V2PO5 [C2/c] | DFT-r2SCAN | total magnetic moment per atom: 0.62 Bohr magnetons per atom; vs experiment: VP0.5O2.5 (alloy, C2/c): saturation moment per atom 0.0675 μB (2 K, magnetisation)
B$_{6}$N$_{5}$Sb [R32, no. 155] | rev-vdW-DF2 | mean atomic volume: 11.5 Å³ per atom
hcp iron, -1.5% uniaxial strain parallel to [11-20] | PET-OMAD-S (machine-learned potential) | mean atomic volume: 9.7 Å³ per atom; vs experiment: unstrained Fe (Im-3m): volume 11.78 Å³/atom (298 K, diffraction)
Ru2FeSn [Fm-3m], -1.2% biaxial strain in the (001) plane | DFT (LDA) | total magnetic moment per atom: 0.95 Bohr magnetons per atom; vs experiment: unstrained Ru2FeSn (Heusler, Fm-3m): saturation moment per atom 0.825 μB (77 K, in a field of 7 kOe)